Simulation summary

NbNiSi3 (Cmmm) | r²SCAN+rVV10 | volume 14 Å3/atom
ordered ZnS0.6Se0.4 (R3m, #160), uniaxial [0001] strain of -0.75% | vdW-DF2 | volume 23 Å3/atom
Te2I (C2/m, #12) | rev-vdW-DF2 | volume 38 Å3/atom; vs experimental value: Te2I (Pnma): volume = 35.98 Å³/atom (diffraction)
Fe5Pt6Ni intermetallic (Cmmm, #65) | EAM (force field) | volume 13 Å3/atom
Zr6O3N (R-3, #148) | r2SCAN | volume 14 Å3/atom
magnesium cadmium zinc oxide MgCdZn5O7 (R3m, #160), at 7.5 GPa | PBEsol | volume 12 Å3/atom
silver fluoride AgF2 (Immm, #71), under biaxial strain of +3% in the (010) plane | vdW-DF-cx | volume 14 Å3/atom; vs experimental value: unstrained AgF2 (Pbca): volume = 13.59 Å³/atom (diffraction)
La3B2C2O2 (C2/m) | PBEsol | volume 14 Å3/atom
ZrAgGa intermetallic (P6_3/mmc, #194) | r2SCAN | volume 18 Å3/atom
Se2Te (C2) | r²SCAN+D3(BJ) | volume 29 Å3/atom
Pd2AgSn intermetallic (Pmmm, #47) | r2SCAN | volume 17 Å3/atom
GeSi7 (Cm), -1.6% biaxial strain in the (010) plane | r2SCAN | volume 20 Å3/atom
Rh2Pt2Ni3Al7 intermetallic (P4/mmm, #123) | r2SCAN | volume 13 Å3/atom
thallium iron selenide Tl2FeSe2 (Ibam, #72) | HSE06 (remark: not the ground state) | volume 29 Å3/atom
perovskite AlTi3N | BLYP | volume 15 Å3/atom
SrCuIn3 (I4mm) | r2SCAN | volume 25 Å3/atom
ZrZnPbAl intermetallic (Pmmm, #47), under biaxial strain of -2.4% in the (001) plane | PBEsol | volume 19 Å3/atom
PdCu8 intermetallic (I4/mmm, #139), uniaxial [001] strain of +1.2% | PBEsol | volume 12 Å3/atom
NiPt (Pmma), at 6 GPa | PBEsol | volume 13 Å3/atom
CuPbSrO2F2 (Cmcm, #63) | HSE06 | volume 15 Å3/atom
ordered Mg0.5Zn0.5S (P1, #1), Cm ordering | HSE06 | volume 21 Å3/atom
monoclinic BaBiO3 (C2/m) | HSE06 | volume 16 Å3/atom; vs experimental value: volume = 16.35 Å³/atom (diffraction)
Cu4Sb4Se3STe4 (Pm, #6), under biaxial strain of -3% in the (001) plane | r²SCAN+D3(BJ) | volume 24 Å3/atom
GaCo2Ir2Mn2Si (P-4m2, #115) | HSE06 | volume 13 Å3/atom
gold tin antimonide AuSnSb (C2, #5) | PBEsol | volume 27 Å3/atom
Cs2UO4 (Cmmm) | HSE06 | volume 27 Å3/atom
PdCaPO6 (P312, #149) | LDA | volume 11 Å3/atom
Sc5Pt4Sn (P4/mmm) | r2SCAN | volume 19 Å3/atom
palladium copper antimonide PdCuSb4 (P4/mmm, #123) | TM | volume 23 Å3/atom
Mo2Ag3Co3 intermetallic (Amm2, #38), uniaxial [010] strain of -1.5% | PBEsol | volume 14 Å3/atom
potassium hafnium chloride KHfCl3 (P6_3/mmc, #194) | PET-OMat-S (machine-learned potential) | volume 27 Å3/atom
lanthanum osmium cadmium carbide LaOs2Cd2C (P4/mmm, #123) | PET-OMAD-S (machine-learned potential) | volume 18 Å3/atom